DFT results

| compound | symmetry | functional | volume [Å^3/atom] | experiment |
|---|---|---|---|---|
| Cl₄Zr | C2/m, #12 | r2SCAN+rVV10 | 26.9 | Cl4Zr (P2/c): volume 27.82 Å³/atom (diffraction) |